Calculated properties

distrontium stannate [P4₂/ncm, no. 138], Rh atom occupying a Sr lattice site (RhSr), site fraction 1/8 by LDA → calculated widest gap near the Fermi level 0.429 eV, calculated gap between filled and empty levels 0.429 eV [experimental value: undoped Sr2SnO4 (Cmce): optical gap 4.6 eV (roughly, at an unstated temperature, by optical absorption)]
Ag₁₂InAl₃ [P4/mmm, no. 123], neutral Ag vacancy defect (VAg) (site 2 of 5), 32-atom cell, μi = μi(pure element) by TM (remark: doubtful: it includes the strain energy of another functional's geometry) → formation energy 1.29 eV
Ta₂Mo₃S₁₀, neutral antisite S on the Mo sublattice (SMo) (site 3 of 3) in a sheet, 30-atom cell, μi = μi(pure element) by r2SCAN → formation energy 5.43 eV
Pd5In2Ge [Pbam] by r²SCAN+SOC → density of states within about 0.4 eV of the Fermi level 0.344 states/eV per atom
TaNbAsP [Cm, no. 8] by PBEsol → calculated band gap 0.00 eV
CoC₄N₂H₈O₄ [C2/m, no. 12] by HISS → calculated band gap 4.46 eV
zinc-blende mercury(II) selenide, Li atom occupying a Hg lattice site (LiHg), site fraction 1/16 by HSE06 (remark: doubtful: it includes the strain energy of another functional's geometry) → substitution energy -0.77 eV
BaSr₄Zn [P4/mmm, no. 123], (110) slab, d_slab = 8.5 Å by HSE06 → calculated band gap 0.00 eV
SrYCuSeTe₂ [Cmcm, no. 63] by MVS → hole mass (harmonic mean over directions) 0.486 m_e
LaI3 [Cmcm], sheet, 1 layer by HSE06+D3(BJ) → electron affinity 3.58 eV
CsRbNbI₆ [F4̄3m, no. 216] by vdW-DF3-opt1 → formation energy -1.31 eV/atom
Cd₄Se₃Te [R3m, no. 160], (112̄0) slab, d_slab = 10.9 Å by HSE06 → mean distance to the nearest neighbour 2.641 Å, distance between the film's outermost nuclei 9.749 Å, shortest distance between two atoms 2.583 Å
SrLaAgSe₃ [P2₁/m, no. 11] by HSE06 → calculated band gap 1.97 eV
RuPdO4, (010) film, about 10 Å thick ({110} on the underlying tetragonal axes), with N for the outermost O by PBEsol → mean distance to the nearest neighbour 1.931 Å, height between the outermost atoms 8.642 Å, distance from a replaced site to the nearest atom of the rest of the film 1.828 Å
SnZnO₂ [Pm, no. 6] by r²SCAN+rVV10 → volume 14.4 Å³/atom
InGa2Al2N5 [I4mm] by PBEsol → lowest optical phonon at the zone centre (negative if imaginary) 107.9 cm⁻¹
VGaO₃ [P6₃/mmc, no. 194] by HSE06 → largest spin moment on one atom 1.725 μB
Mg₈SiGe₃ [Pm3̄m, no. 221], Bi atom occupying a Ge lattice site (BiGe), site fraction 1/6 by LAK (remark: doubtful: it includes the strain energy of another functional's geometry) → substitution energy 1.15 eV
TiRhPtAu [I4̄m2, no. 119], (100) slab, d_slab = 9.9 Å by HSE06 → work function 4.55 eV
Na2AuCoO4 [Amm2], (010) surface, 3.6 Å film by PBEsol (remark: not the ground state) → electron affinity 3.56 eV
silver metaborate [C2/c, no. 15], (001) slab, d_slab = 9.5 Å by r2SCAN → surface energy 0.68 J/m2
Pd₁₂Ag₃Ge [P4/mmm, no. 123], neutral antisite Ge on the Pd sublattice (GePd) (site 1 of 5), 32-atom host supercell by TM → density of states within about 0.4 eV of the Fermi level 0.815 states/eV per atom
La₃YSc₂O₆ [C2/m, no. 12] by mBEEF (remark: doubtful: it includes the strain energy of another functional's geometry) → formation energy -3.11 eV/atom
Ti₂V₂C₃ [C2/m, no. 12], (010) slab, d_slab = 4.5 Å by PET-OMat-S (machine-learned potential) → surface energy 3.09 J/m2
Cd₃Hg₂SeTe₄ [R3m, no. 160], neutral Cd vacancy defect (VCd) (next to 4 Te), 40-atom cell, μi = μi(pure element) by r²SCAN+rVV10 (remark: doubtful: it includes the strain energy of another functional's geometry) → formation energy 2.52 eV
Ga₃Al₃P₂As₄ [Pmm2, no. 25], Si atom occupying a Ga lattice site (SiGa) (next to 3 As and 1 P), site fraction 1/6 by PBEsol → substitution energy 1.34 eV
In2AlAs3 [P-3m1] by PBEsol → density of states within about 0.2 eV of the Fermi level 0.496 states/eV per atom, shear modulus (Hill average) 24.50 GPa, Young's modulus (Hill average) 66.35 GPa, elastic constant C11 109.1 GPa, elastic constant C12 54.91 GPa, elastic constant C13 64.58 GPa
B₄PAs₂Sb [Cm, no. 8], neutral B vacancy defect (VB) (next to 1 As, 2 P and 1 Sb), 48-atom host supercell by HSE06 → calculated widest gap near the Fermi level 0.806 eV, calculated gap between filled and empty levels 0.000 eV
Ti₃Ir₂Pt, (101) surface slab, approximately 11 Å in thickness, {301}-oriented in the parent tetragonal frame, rhodium in place of the outermost iridium by PBEsol → mean distance to the nearest neighbour 2.588 Å, height between the outermost atoms 9.909 Å, distance from a replaced site to the nearest atom of the rest of the film 2.504 Å
RbK₃Na₂As₂ [P3m1, no. 156] by PBEsol → formation energy -0.36 eV/atom
MgSc₃In₂ [P3̄m1, no. 164], (101̄0) slab, d_slab = 8.6 Å by PET-OMAD-S (machine-learned potential) → surface energy 1.20 J/m2
LiNbO3-type ZnPbO3 [R3c], neutral Zn vacancy, 40-atom cell, from the pure elements by PBEsol+D3 (remark: doubtful: it includes the strain energy of another functional's geometry) → formation energy 6.15 eV